Simulation summary

BiMn2CoO6 [Cmc21] was studied in PBE+U, where its mean atomic volume equals 12.7 Å³/atom.
Within GGA-PBE, a sheet of HgBiSeS2 is found to have a conduction band minimum below the vacuum level of 4.23 eV.
Within LDA, CuAu-ordered InGaSb<sub>2</sub> [P-4m2] (remark: doubtful: it includes the strain energy of another functional's geometry) is found to have a structural energy difference relative to the P3m1 form of -15.92 meV per atom.
cristobalite-type BPO4 [I-4] (-0.5% uniaxial strain along [110]) was studied in GGA-PBE, where its mean atomic volume equals 11.0 Å³/atom. Measurements on unstrained BPO4 (I-4) find a volume of 10.38 Å³/atom (diffraction).
Ba<sub>2</sub>ZrSnO<sub>6</sub> [P4/mmm] (under 5 GPa) was studied in GGA-PBEsol, where its mean atomic volume equals 13.9 Å³/atom.
Within r2SCAN+rVV10, Hf<sub>3</sub>N<sub>4</sub> (hafnium(IV) nitride) [I-43d] is found to have a mean atomic volume of 15.2 Å³/atom.
Within r²SCAN, Sr<sub>2</sub>ZrMnO<sub>6</sub> [P4/mmm] (remark: not the ground state; doubtful) is found to have an electron effective mass m* of 0.26 m_0.
Cu2CN2 [I4/mmm] (-2.25% biaxial strain in the (100) plane) was studied in vdW-DF-cx, where its frequency of the lowest Γ-point optical mode (negative values denote imaginary frequencies) equals 67.37 1/cm.
Within Vashishta (force field), zinc-blende InP [F-43m] (-2% biaxial strain in the (001) plane) is found to have a mean atomic volume of 24.8 Å³/atom. Experiment gives unstrained InP (F-43m) a volume of 25.27 Å³/atom (diffraction).
Within GGA-PBE, Ba<sub>2</sub>RuNbO<sub>6</sub> [P4/mmm] is found to have an electronic density of states near the Fermi level (within about 0.2 eV) of 0.258 states/eV per atom and a largest single-site spin moment (m<sub>max</sub>) of 0.944 μ_B.
CdAl4O7 [C2/c] (+2.4% uniaxial strain along [100]) was studied in GGA-PBEsol, where its energy difference ΔE with respect to the unstrained lattice equals 2.258 meV per atom and its uniaxial stress σ (positive in tension) equals 2.519 GPa.
SnGeSi<sub>3</sub> [R3m] (under biaxial strain of +1% in the (0001) plane) was studied in GGA-PBE, where its calculated VBM–CBM gap equals 0.00 eV.
Within TPSS, hexagonal molybdenum phosphide (under 2.5 GPa) is found to have an electronic density of states near the Fermi level (within about 0.2 eV) of 0.375 states/eV per atom and an average Fermi velocity of 6.410 10⁵ m/s.
Ba<sub>2</sub>H<sub>3</sub>NO<sub>6</sub> [P-62m] (+1% uniaxial deformation along [0001]) was studied in GGA-PBEsol, where its frequency of the lowest Γ-point optical mode (negative values denote imaginary frequencies) equals -44.64 1/cm, its mean electronic dielectric constant ε<sub>∞</sub> equals 2.975, its orientationally averaged refractive index in the long-wavelength limit equals 1.725 and its double refraction (n<sub>e</sub> − n<sub>o</sub>) equals -0.049. Experimentally, unstrained Ba2H3NO6 (P-62m) has a size of the birefringence of 0.08 (at 589.6 nm, retardation in a polarizing microscope).
Within GGA-PBE, TaCuAl2 [I4/mmm] (remark: without LO-TO splitting) is found to have a maximum zone-center phonon frequency (no LO-TO splitting) of 334 1/cm.
orthorhombic tridymite (silica) [C222<sub>1</sub>] (applied [001]–[010] shear of +1.12%) was studied in PBE0@PBE, where its calculated lowest direct bandgap equals 8.061 eV. Measurements on unstrained SiO2 (P42/mnm) find an optical gap of 8.75 eV (single crystal, 290 K, optical absorption threshold).
CaBe2As2 [P-3m1] (+2% uniaxial strain along [0001], other dimensions held) was studied in GGA-PBEsol, where its energy difference ΔE with respect to the unstrained lattice equals 2.967 meV per atom and its uniaxial stress σ (positive in tension) equals 2.821 GPa.
Ti<sub>2</sub>Pt<sub>2</sub>GeSi [R3m] (under biaxial strain of +2% in the (11-20) plane) was studied in optB88-vdW (remark: doubtful), where its electron effective mass m* equals 0.53 m_0.
15R-zinc sulfide (applied [11-20]–[1-100] shear of +6.75%) was studied in mBJ, where its m<sub>h</sub>* (harmonic average over directions) equals 0.642 m_0. Measurements on unstrained ZnS (phase not stated) find a hole mass of 0.57 m_e (average weighted mass).
Within GGA-PBEsol, Hf<sub>2</sub>NbO<sub>6</sub> [P-3m1] (+1.5% [1-100] uniaxial strain, lateral dimensions fixed) is found to have a mean nearest-neighbour distance of 2.166 Å, a distance from niobium to the closest atom in its first coordination shell of 2.159 Å and a d<sub>max</sub> from Nb to its first coordination shell of 2.170 Å.
Within RPBE, HfWN [Cm] is found to have an electronic density of states near the Fermi level (within about 0.2 eV) of 0.313 states/eV per atom.
RbNiSn3O8 [Cm] was studied in PBE+U, where its lattice parameter along the a axis equals 14.95 Å, its cell parameter along the b axis equals 3.187 Å, its cell parameter along the c axis equals 10.40 Å and its conventional unit-cell parameter β equals 133.9 degrees.
Within PBE+D3, Pb<sub>3</sub>C<sub>2</sub>Ge [Imm2] is found to have a ΔH<sub>f</sub> of 1.18 eV atom⁻¹.
Within GGA-PBE, Sr<sub>2</sub>HfZrO<sub>6</sub> [P4/mcc] (under biaxial strain of +0.75% in the (001) plane) is found to have a mean atomic volume of 14.2 Å³/atom.